Calculated properties

Crystal, Symmetry, System, Theory, Remark, Result, lab value
MnPbCaBr6, P-31c, -, r2SCAN+U+rVV10, -, number of electrons in occupied 6s states per Pb atom 2.0; VBM-referenced center of mass of the occupied Pb 6s partial DOS -6.57 eV; number of electrons in occupied 6p states per Pb atom 1.3; number of electrons in occupied 3d states per Mn atom 5.2; VBM-referenced center of mass of the occupied Mn 3d partial DOS -3.19 eV; number of electrons in occupied 4p states per Br atom 5.6, -
Ga4Sr3, Immm, -, DFT-r2SCAN, -, N_4d(E_F) of Sr in states/(eV·Sr atom) 0.48; N_4s(E_F) of Ga in states/(eV·Ga atom) 0.006; N_4p(E_F) of Ga in states/(eV·Ga atom) 0.63, -
technetium tribromide (TcBr3), P63/mcm, -, r2SCAN+rVV10, -, Br quadrupolar coupling constant C_Q (absolute value) 217 MHz; highest ν_NQR(Br) 109 MHz, -
VErCsBr6, P312, -, r2SCAN+U+rVV10, -, closest V–Br contact distance 2.66 Å; closest Er–Br contact distance 2.76 Å; closest Cs–Br contact distance 3.56 Å, -
PtSr8N4, R-3m, -, r2SCAN+rVV10, -, volume-normalised absorption cross-section of a small spherical particle in water over 400–700 nm 14 μm²/μm³; volume-normalised absorption cross-section of a small spherical particle in water over 700–1350 nm 7.2 μm²/μm³, -
SrFeBP2O10H2, C2/c, -, r2SCAN+U, -, spacing between the uppermost valence band and the next one of like spin 0.00 eV, -
MnZn2CaF8, I-4, -, r2SCAN+U, -, ⟨μ_spin(Mn)⟩ including induced moments 5 μ_B, -
SrAs, Pbca, -, r2SCAN+rVV10, -, volume per atom 30.1 Å³/atom, -
CrBeSm3S7, P63, -, DFT-r2SCAN, -, volume per atom 20.8 Å³/atom, -
FeCa4N4, Ibca, -, DFT-r2SCAN, -, volume per atom 14.6 Å³/atom, -
titanium tellurite (TiTe3O8), Ia-3, -, DFT-r2SCAN, -, 11 component of the elastic stiffness tensor in Voigt notation 111 GPa; 12 component of the elastic stiffness tensor in Voigt notation 1.8 GPa; 44 component of the elastic stiffness tensor in Voigt notation 40.5 GPa, -
La4OS4Cl2, Cmc21, -, DFT-HSE06, -, theoretical bandgap 3.90 eV, -
CuPt5, C2/m, -, DFT-r2SCAN, -, ε′(633 nm) -22; imaginary permittivity ε″ at 633 nm 20, -
Ru2Li3O6, C2/m, -, DFT-r2SCAN, -, energy above the hull (EAH) 60 meV atom⁻¹; crystal binding energy relative to isolated atoms 4.71 eV atom⁻¹; mass density 5.04 g cm⁻³, -
Ti5Ga2Sb2, Cmce, -, DFT-r2SCAN, -, unscreened plasma frequency 1.88 eV; root-mean-square Fermi velocity 1.95 ×10⁵ m/s; electrical resistivity times electron MFP 28.6 ×10⁻¹⁶ Ω m²; lowest Drude plasma frequency 1.66 eV; plasma frequency along the direction where it is highest 1.99 eV; resistivity scaling figure of merit ρλ for the best axis 25.7 ×10⁻¹⁶ Ω m², -
TiRbBr3, P-1, -, r2SCAN+U+rVV10, -, largest magnetic moment from the spin density integrated over an atomic sphere 1.57 μ_B, -
NbTiCaSrO6, F-43m, -, r2SCAN+U, -, bulk modulus under hydrostatic loading 186 GPa, -
tetragonal cesium azide, -, -, DFT-r2SCAN, -, shear modulus G 6.3 GPa; elastic modulus (E) 17.0 GPa; Poisson's ratio ν 0.34; mass density 3.32 g cm⁻³; bulk modulus under hydrostatic loading 17.8 GPa; universal anisotropic index 0.23, "density 3.5 g/cm³ (approximate), bulk modulus 18 GPa (powder, 295 K, synchrotron XRD in a diamond anvil cell)"
Ni3Si4, R-3m, -, DFT-r2SCAN, "metallic, and in good metals electrons carry most of the heat", electronic heat conductivity λ_e at 300 K by the Wiedemann–Franz–Lorenz law 66 W/(m·K); ratio of bulk to shear moduli (K/G) 2.54; longitudinal elastic wave velocity (v_l) 7.05 km/s; shear wave velocity 3.58 km/s; mean sound velocity v_m 4.02 km/s; Debye temp. 512 K; minimum phonon thermal conductivity 1.4 W/(m·K), -
Ga12CrDy4, Im-3m, -, DFT-r2SCAN, -, closest Cr–Ga contact distance 2.57 Å; closest Ga–Ga contact distance 2.75 Å; closest Dy–Ga contact distance 3.04 Å, -
Pt5Sr2Ge4, Fmmm, -, DFT-r2SCAN, -, N_4d(E_F) of Sr in states/(eV·Sr atom) 0.34; N_5d(E_F) of Pt in states/(eV·Pt atom) 0.35; N_4s(E_F) of Ge in states/(eV·Ge atom) 0.048; N_4p(E_F) of Ge in states/(eV·Ge atom) 0.45, -
CuSrBaO3, Imm2, -, DFT-r2SCAN, -, net magnetic moment μ 0.00 μ_B/atom, -
LaScRuO6, P312, -, DFT-r2SCAN, -, number of electrons in occupied 5d states per La atom 1.0; barycentre of the filled part of the La 5d band referenced to the Fermi energy -3.18 eV; number of electrons in occupied 4f states per La atom 0.2; barycentre of the filled part of the La 4f band referenced to the Fermi energy -2.20 eV; number of electrons in occupied 3d states per Sc atom 1.2; barycentre of the filled part of the Sc 3d band referenced to the Fermi energy -3.10 eV, -
C8H4F4O, P21/c, -, r2SCAN+rVV10, -, formation energy -0.63 eV atom⁻¹, -
AmCaBaSbO6, C2/c, -, DFT-r2SCAN, -, energy above the hull (EAH) 68 meV atom⁻¹; crystal binding energy relative to isolated atoms 5.29 eV atom⁻¹; mass density 7.15 g cm⁻³; ΔH_f (incl. SOC) -2.706 eV atom⁻¹, -
PbKCsF6, P312, -, DFT-r2SCAN, -, average QTAIM charge of Cs 0.95 e; average QTAIM charge of K 0.91 e; average QTAIM charge of Pb 2.49 e; average QTAIM charge of F -0.72 e, -
Sn4Pt2Y3, C2/m, -, DFT-r2SCAN, -, perceptual lightness L* 73; CIELAB a* 2; yellowness (b*) 1; C*_ab 2, -
Rh4MnLa2Ge3, P-4m2, -, DFT-r2SCAN, -, N(E_F) 0.57 per eV per atom, -
Tl2SrPuSe4, P2/m, -, r2SCAN+rVV10, -, closest Pu–Se contact distance 2.80 Å; closest Sr–Se contact distance 3.06 Å; closest Tl–Se contact distance 3.20 Å, -
Co3MnTi2, Cmmm, -, DFT-r2SCAN, -, interband ε_2 at 3 eV 27; interband ε_2 at 5 eV 8.7, -
MnScGe, Pnma, -, DFT-r2SCAN, -, number of electrons in occupied 3d states per Sc atom 1.9; barycentre of the filled part of the Sc 3d band referenced to the Fermi energy -1.92 eV; number of electrons in occupied 3d states per Mn atom 5.6; barycentre of the filled part of the Mn 3d band referenced to the Fermi energy -3.03 eV; number of electrons in occupied 4s states per Ge atom 1.4; barycentre of the filled part of the Ge 4s band referenced to the Fermi energy -9.21 eV, -
SnGa6Te10, C2, 119Sn Mössbauer spectrum, r2SCAN+rVV10, -, δ(Sn) relative to CaSnO3 or SnO2 3.69 mm/s; nuclear quadrupole splitting of Sn -0.25 mm/s; main component V_zz of the EFG tensor at Sn 2.98 ×10²¹ V/m²; EFG asymmetry parameter η at the Sn site 0.22, -